Crystal; Symmetry; Case; Method; Remark; Atomic volume [Å³ per atom]; experiment
PbSnO3; R-3c; external pressure of 6 GPa; DFT (r2SCAN); -; 13.1; PbSnO3 (Fd-3m) at ambient pressure: volume 15.39 Å³/atom (diffraction)
LuSe2; Pma2; -; DFT (PBEsol); -; 21.3; -
Sn3Si; Imm2; at 1.5 GPa; GFN1-xTB (tight binding); doubtful: this method may have relaxed the cell to another structure than the given one; 28.4; -
C10H4Br4N2; Cc; at 6 GPa; rVV10; doubtful: the cell isn't fully relaxed; 12.1; C10H4Br4N2 (Cc) at ambient pressure: volume 15.21 Å³/atom (110 K, diffraction)